First-principles data

HSE06 hybrid DFT run on Mg3Hg3S4Se2 [P3m1] finished: calculated smallest direct gap = 0.877 eV, hole mass (harmonic mean over directions) = 0.315 m_e
rev-vdW-DF2 run on rhombohedral ordered Sr0.5Ca0.5BiO3 [#146], ε_biax = -2.25% in the (10-10) plane, all other strains zero finished: calculated smallest direct gap = 2.113 eV
DFT-LDA run on monoclinic KInS [#11], under biaxial strain of +1% in the (001) plane finished: calculated smallest direct gap = 1.172 eV
r2SCAN+rVV10 run on MgY2GeO6 [R-3] finished: calculated smallest direct gap = 5.749 eV
r2SCAN+D4 run on pyroxene-type BiGaO3 finished: calculated smallest direct gap = 2.454 eV
GGA-PBEsol run on hexagonal La3CuSnSe7 [#173], under biaxial strain of +2.4% in the (0001) plane finished: calculated smallest direct gap = 1.370 eV
HSE06 hybrid DFT run on tetragonal Ag2MgSiTe4 [#121] finished: calculated smallest direct gap = 1.428 eV
GLLB-SC run on triclinic ordered CaAs0.25P2.75 [#1], under biaxial strain of -2% in the (100) plane finished: calculated smallest direct gap = 2.301 eV
HSE06 hybrid DFT run on 3R β-CuCNS [R3m], +2% uniaxial strain along [11-20] finished: calculated smallest direct gap = 3.723 eV; vs lab value: CuCNS (rhombohedral beta-CuCNS, R3m): smallest direct gap 3.84 eV (film, UV-vis absorption)
DD-r2SCANH run on orthorhombic Cs2HgClBr3 [#71], ε_biax = +1% in the (100) plane, all other strains zero finished: calculated smallest direct gap = 4.364 eV
HSE06 hybrid DFT run on tetragonal ordered Rb0.5Na0.5LiSe [#99] finished: calculated smallest direct gap = 2.904 eV
HSE06 hybrid DFT run on Ca3SnSe4 [P4/mmm], -2.4% biaxial strain in the (001) plane finished: calculated smallest direct gap = 0.504 eV, energy relative to the unstrained cell = 13.71 meV/atom, mean in-plane stress, positive in tension = -3.664 GPa
r2SCAN+rVV10 run on HfPt2Se5Te [Cm] finished: calculated smallest direct gap = 0.915 eV
r2SCAN meta-GGA run on triclinic BeInAlTeSe3 [#1], at p = 3 GPa finished: calculated smallest direct gap = 1.876 eV
EV93 run on WMo3SSe7 [P3m1], at 4.5 GPa finished: calculated smallest direct gap = 0.952 eV
ωB97X run on trigonal Ga2AlPAs2 [#156], at p = 2 GPa finished: calculated smallest direct gap = 6.590 eV
DD-RSH-CAM run on tetragonal LuNa2GaS4 [#82] finished: calculated smallest direct gap = 5.458 eV
GW (G0W0@HSE06) run on Sc6ZnGeN8 [P-42m] finished: calculated smallest direct gap = 3.315 eV
HSE06+D3(BJ) run on gamma-indium monoselenide [#160], -2.4% strain applied along the [11-20] axis finished: calculated smallest direct gap = 1.320 eV; vs lab value: unstrained InSe (rhombohedral, R3m): smallest direct gap 1.35 eV
HISS run on trigonal ordered In0.25Ga0.75P0.75Sb0.25 [#156] finished: calculated smallest direct gap = 0.555 eV
HSE06 hybrid DFT run on tetragonal B5N4P [#82] finished: calculated smallest direct gap = 4.976 eV
HSE06 hybrid DFT run on MgCd2Zn2O5 [R3m], +2% biaxial strain in the (10-10) plane, other dimensions held finished: calculated smallest direct gap = 1.728 eV, energy relative to the unstrained cell = 9.263 meV/atom, mean in-plane stress, positive in tension = 5.259 GPa
B1WC run on As2SSe2 [R-3m], +1.5% biaxial strain in the (0001) plane finished: calculated smallest direct gap = 0.886 eV
HSE06 hybrid DFT run on orthorhombic K2Li2TiTe4 [#21] finished: calculated smallest direct gap = 1.920 eV